DFT results

RbAuS2 in P4/mbm by DD-r2SCANH → calculated Eg 2.52 eV
Ru₂NiPdP₂ in P4̄m2, no. 115 by SevenNet-0 (machine-learned potential) → highest Γ-point phonon frequency of the simulation cell 377.6 cm^-1, mixing enthalpy with respect to F4̄3m RuPdP and F4̄3m RuNiP 6.216 meV per atom
CaZnBi in I4/mmm, no. 139 by PET-OMAD-S (machine-learned potential) → arithmetic mean of the Voigt and Reuss shear moduli 7.83 GPa, VRH Young's modulus 22.13 GPa, C11 52.55 GPa, C12 49.48 GPa, C13 25.05 GPa, C33 76.79 GPa
beta-gallium selenide in P6₃/mmc, no. 194 by mTASK → calculated minimum direct band gap 2.413 eV [measured: smallest direct gap 1.97 eV (powder, diffuse reflectance)]
Co₇Al in Fm3̄m, no. 225, +0.75% uniaxial strain along [001] by MEAM (force field) → frequency of the lowest Γ-point optical mode (negative values denote imaginary frequencies) -57.80 cm^-1
ordered Sc₀.₇₅In₀.₂₅N in P4/mmm, no. 123, +1.5% uniaxial strain along [001], other dimensions held by MACE-MPA-0 (machine-learned potential) → energy relative to the unstrained structure 2.527 meV per atom, axial stress under uniaxial loading (tensile positive) 4.377 GPa
PtNiGeSi in Pmm2 by SevenNet-0 (machine-learned potential) → frequency of the lowest Γ-point optical mode (negative values denote imaginary frequencies) 98.09 cm^-1
ZrCoNiZn in F4̄3m, no. 216, +1% uniaxial strain along [111] by optB88-vdW → mean density of states in a window of roughly ±0.2 eV centred on EF 0.858 states/eV per atom, Fermi velocity averaged over the Fermi surface 3.064 10⁵ m/s, energy relative to the unstrained structure 0.584 meV per atom, axial stress under uniaxial loading (tensile positive) 1.520 GPa
Au in Im-3m by EAM (force field) → atomic volume 17.3 Å³/atom [measured: Au (Fm-3m): volume 16.88 Å³/atom (293 K, diffraction)]
Ba₂Zn₂SiSn in P6̄m2, no. 187 by PBEsol+D3 → formation energy from the elements -0.42 eV per atom
Mg₂Cd₂Zn₂Te₅Se in C2, no. 5 by HSE06 → mh* (harmonic average over directions) 0.329 m₀, arithmetic mean of the Voigt and Reuss shear moduli 16.97 GPa, VRH Young's modulus 44.95 GPa, highest Γ-point phonon frequency of the simulation cell 280.4 cm^-1, mixing enthalpy with respect to Imm2 MgCdZnSe₃ and Imm2 MgCdZnTe₃ 3.932 meV per atom, Poisson's ratio νH in the Hill approximation 0.324
Zr₂VAl₃ in R3̄m, no. 166, -2.4% uniaxial strain along [0001] by TM → magnetization M 0.08 μ_B/atom
AgZn₃ in I4/mmm, no. 139 by optB86b-vdW → mean density of states in a window of roughly ±0.2 eV centred on EF 0.313 states/eV per atom
Ca₅VO₆ in C2/m, no. 12, -2% uniaxial strain along [010] by MACE-MPA-0 (machine-learned potential) (remark: not the ground state) → atomic volume 13.4 Å³/atom
Pt2Pd3 in I4/mmm by HSE06 → frequency of the lowest Γ-point optical mode (negative values denote imaginary frequencies) 63.25 cm^-1
Mg₂SiSe₄ in Fd3̄m, no. 227 by OFR2 → atomic volume 21.7 Å³/atom
Pb5Se4Te in C2/m by r2SCAN+rVV10 (remark: doubtful) → electron band mass 0.15 m₀
AcRhH6 in R-3m, -2% biaxial strain in the (0001) plane by PBEsol → frequency of the lowest Γ-point optical mode (negative values denote imaginary frequencies) 92.68 cm^-1
La₄Ru₄SiGe₃ in I4mm, no. 107 by r2SCAN → theoretical density 7.565 g cm⁻³, mean nearest-neighbour distance 2.665 Å, lattice constant a 6.103 Å, lattice parameter c 14.21 Å, avg. distance from Ge to its 4 NNs 2.518 Å, avg. distance from Si to its 4 NNs 2.423 Å
Ti₄CuAlN₂ in P6̄m2, no. 187 by PBEsol → atomic volume 12.5 Å³/atom
HfCuAl in P6̄m2, no. 187 by r2SCAN → theoretical density 9.149 g cm⁻³, mean nearest-neighbour distance 2.603 Å, lattice constant a 4.245 Å, lattice parameter c 6.258 Å, mean Al-site bond distance (CN = 3) 2.451 Å
DyNi₂O₆ in P3̄1m, no. 162 by TASK → magnetization M 0.67 μ_B/atom
ZnSiSb₂ in Pna2₁, no. 33 by PBEsol → formation energy from the elements 0.06 eV per atom
ordered Sn₀.₅Ge₀.₅O₂ in I4̄m2, no. 119, at 15 GPa by r2SCAN → atomic volume 11.2 Å³/atom